Calculated properties

PBEsol predicts that Mg3Te5Zn2 in #119 (uniaxially strained by +2.25% along [001]) has a volume of 31.3 Å³ per atom. Experimentally, YTaO4 (P2/c) has a volume of 12.22 Å³/atom (diffraction). HSE06 predicts that M-yttrium tantalate in #15 has a volume of 12.2 Å³ per atom. HSE06 predicts that CuTe2Y in #156 has a volume of 28.5 Å³ per atom. PBEsol gives FeIr3 in #166 a volume of 13.2 Å³ per atom. r²SCAN+D3(BJ)-ATM gives HfO4Zn2 in #12 (-0.5% (010) biaxial strain) a volume of 12.5 Å³ per atom. HSE06 gives Hg2SSe in #65 a volume of 29.1 Å³ per atom. GFN1-xTB (tight binding) gives Al5As2P2Sb in #160 (at a pressure of 3 GPa) a volume of 21.2 Å³ per atom. As measured, unstrained CdO (Fm-3m) has a volume of 12.95 Å³/atom (diffraction). PBEsol predicts that monteponite (cadmium oxide) (-0.75% (110) biaxial strain) has a volume of 12.8 Å³ per atom. PBEsol gives AsBi3Ga4 in #215 a volume of 29.3 Å³ per atom. PBEsol predicts that GaInSe4Sr in #23 has a volume of 27.1 Å³ per atom. When PdGe (Pnma) is measured, the volume is 15.75 Å³/atom (diffraction). r²SCAN+rVV10 predicts that palladium monogermanide in #129 has a volume of 15.5 Å³ per atom. PET-MAD-S 1.6 (machine-learned potential) predicts that Sc2InN3 in I4/mmm has a volume of 11.8 Å³ per atom. r2SCAN gives CoGa2Se4 in I-42m (+1.5% biaxial strain in the (001) plane) a volume of 24.2 Å³ per atom. PBEsol predicts that Zn3SbI3 in Pm has a volume of 33.1 Å³ per atom. HISS predicts that Cd2HgSeTeS in C2 has a volume of 29.3 Å³ per atom. As measured, GeS (Pnma) has a volume of 20.48 Å³/atom (diffraction). rVV10 gives germanium monosulfide in #63 a volume of 24.8 Å³ per atom. PET-OMat-S (machine-learned potential) gives AgAu2Sb2Sn in #115 a volume of 24.9 Å³ per atom. PBEsol predicts that MnNaSb in #129 (uniaxially strained by -1.5% along [100]) has a volume of 24.5 Å³ per atom. As measured, KNaTe (Pnma) has a volume of 33.78 Å³/atom (diffraction). r²SCAN+D4 gives KNaTe in #189 a volume of 33.7 Å³ per atom. LDA gives Cu2InGaSe4 in I-42m a volume of 22.1 Å³ per atom. r²SCAN+rVV10 predicts that Mo3W in #12 has a volume of 15.6 Å³ per atom. HSE06 predicts that CePdSb in #194 has a volume of 24.8 Å³ per atom. LDA predicts that Ca3PbSn2Te6 in #12 has a volume of 30.8 Å³ per atom. PBEsol gives NaGdSe2 in R-3m (-1.6% biaxial strain in the (0001) plane) a volume of 24.9 Å³ per atom. PET-OMat-S (machine-learned potential) gives CGe5Si2 in #35 (at a pressure of 8 GPa) a volume of 17.9 Å³ per atom. OFR2 gives NiRhSi4 in #166 a volume of 14.0 Å³ per atom. rVV10 predicts that SbI3Br2Cl6 in P-1 (at 6 GPa) has a volume of 25.5 Å³ per atom. PET-MAD-S 1.6 (machine-learned potential) predicts that AgHgSc2Au4Si4 in Imm2 has a volume of 17.9 Å³ per atom. r2SCAN predicts that FeNi5 in P4/mmm has a volume of 10.7 Å³ per atom. optPBE-vdW gives B2MgS3Se in #8 a volume of 18.5 Å³ per atom. PBEsol predicts that CSY2 in #194 has a volume of 18.6 Å³ per atom. PBEsol+D3(BJ) gives Ge3SiSn4 in #8 a volume of 27.8 Å³ per atom.